DFT results

Compound & Symmetry & Case & experiment & Method & Remark & Theoretical band gap [eV] \\
\hline
BaPb$_{2}$Sn$_{3}$O$_{9}$ & P4/mmm, No. 123 & +3% biaxial strain parallel to (001) & - & GGA-PBE & - & 0.33 \\
LiAsO$_{2}$ & R-3m, No. 166 & - & - & HSE06@PBE & - & 2.10 \\
Hf$_{4}$SnGeSi$_{2}$O$_{16}$ & P-4m2, No. 115 & uniaxial strain ∥ [001]: +1.6%, transverse dimensions constant & - & GGA-PBEsol & - & 3.46 \\
SnPtS$_{2}$Se$_{2}$ & P3m1, No. 156 & +1.2% uniaxial deformation along [1-100] & - & HSE06@PBE & - & 0.97 \\
M'-type LuTaO$_{4}$ & - & uniaxial strain ∥ [010]: +1.5%, transverse dimensions constant & - & LAK & - & 4.84 \\
anatase TiO2 & I41/amd & +1% uniaxial strain along [110] & unstrained TiO2 (anatase, I41/amd): band gap = 3.21 eV & GW (G0W0 from PBEsol) & - & 3.57 \\
NiSi & F-43m, No. 216 & - & NiSi (Pnma): band gap = 0 eV (a metal, no gap) & PW91 & - & 0.00 \\
Cd$_{3}$SeTe$_{2}$ & P3m1, No. 156 & +2% uniaxial deformation along [0001] & - & HSE06@PBE & - & 0.83 \\
Sn$_{2}$GeSiO$_{8}$ & Pm, No. 6 & +1.5% biaxial strain parallel to (001) & - & GGA-PBEsol & - & 0.97 \\
Sn$_{3}$N$_{4}$ & I-43d, No. 220 & - & Sn3N4 (Fd-3m): band gap = 1.6 eV (powder, soft X-ray absorption and emission spectroscopy) & GGA-PBE & - & 0.37 \\
MoO$_{2}$ & Fd-3m, No. 227 & - & - & rev-vdW-DF2 & - & 0.00 \\
gamma-Li$_{3}$AsO$_{4}$ & Pnma, No. 62 & -0.75% biaxial strain parallel to (001) & - & PBE0@PBE & - & 6.85 \\
ordered MoS$_{0.25}$Se$_{0.25}$Te$_{1.5}$ & #156 & +1% biaxial strain in the (10-10) plane & - & rev-vdW-DF2 & doubtful: the gap is so narrow that the bands may be crossed or inverted & 0.03 \\
Mo$_{4}$FeCoB$_{4}$ & P4/m, No. 83 & -2% biaxial strain parallel to (110) & - & r2SCAN+rVV10 & - & 0.00 \\
Al$_{2}$PAs & P3m1, No. 156 & P = 1.5 GPa & - & GW (G0W0 from PBEsol) & - & 2.25 \\
zinc-blende CdS & F-43m & - & band gap = 2.42 eV (sphalerite, 298 K) & GGA-PBEsol & - & 0.97 \\
CsSrCl$_{3}$ & Cm, No. 8 & - & - & PBE0@PBE & - & 7.19 \\
Pb$_{4}$SnSe$_{5}$ & I4/mmm, No. 139 & +1.6% uniaxial deformation along [001] & - & HSE & - & 0.53 \\
matlockite-type BaFCl & P4/nmm, No. 129 & uniaxial strain ∥ [110]: +1%, transverse dimensions constant & - & HSE06@PBE & - & 6.88 \\
orthorhombic F3 H1 Hg1 Mg1 & Cmcm & - & - & HSE03 & - & 4.22 \\
ScGe$_{2}$SbTe$_{5}$ & P3m1, No. 156 & - & - & r²SCAN & - & 0.36 \\
Hf$_{3}$Si$_{3}$N$_{8}$ & P-6, No. 174 & - & - & HSE06@PBE & - & 3.56 \\
ZnBi2SnO6 & R3 & - & - & HSEsol & - & 4.21 \\
CsRbMnH$_{6}$ & F-43m, No. 216 & cell parameters taken from CsKMnH$_{6}$ & - & GGA-PBEsol & - & 2.26 \\